compound  space group  system  method  calculated band gap [eV]  experimental value
Nb-Co-Rh compound Nb4CoRh3  Fmm2, orthorhombic  -  mBEEF  0.0  -
Zr2Al3  P4/m  (110) surface, 9.4 Å film  HSE12s  0.0  -
Mn-Fe-Ni compound MnFe3Ni2  P4mm, tetragonal  (110) surface plane, film 4.0 angstroms in thickness  HSE12s  0.0  -
BaSi2  P4332  -  HSE  0.4  BaSi2 (phase not stated): band gap = 1.3 eV (indirect, approximate)
Ca2AlGaAs2O2  Cm  -  LDA  1.6  -
strontium calcium copper phosphide SrCaCu2P2  P-3m1, trigonal  (11-20) surface plane, film 6.0 angstroms in thickness  HISS  1.4  -
B2NP(110) surface  Pmc2_1, orthorhombic  film 10.0 angstroms in thickness  HSE12  2.1  -
scheelite-type strontium chromate(001) surface  -  film 12.3 angstroms in thickness  r²SCAN  2.7  bulk SrCrO4 (P21/c): band gap = 2.44 eV (powder, UV-visible diffuse reflectance)
Na4LiSbO5  Cm, monoclinic  -  HSE  3.6  -
Nb2CSb(11-20) surface  R-3m, rhombohedral  film 9.8 angstroms in thickness  HSE  0.0  -
Sc3Se2S  Immm, orthorhombic  -  HISS  0.0  -
In4BNP4  Cm, monoclinic  -  r²SCAN  0.2  -
Pt-Cu compound Pt4Cu5  I4/mmm, tetragonal  (001) surface plane, film 5.7 angstroms in thickness  HSE  0.0  -
HfNbWC3  P3m1  (11-20) surface, 9.5 Å film  HSE  0.0  -
La4Br5Cl  C2/m, monoclinic  -  HSE  0.0  -
barium bismuth iodide Ba4BiI5  Immm, orthorhombic  -  r²SCAN  1.6  -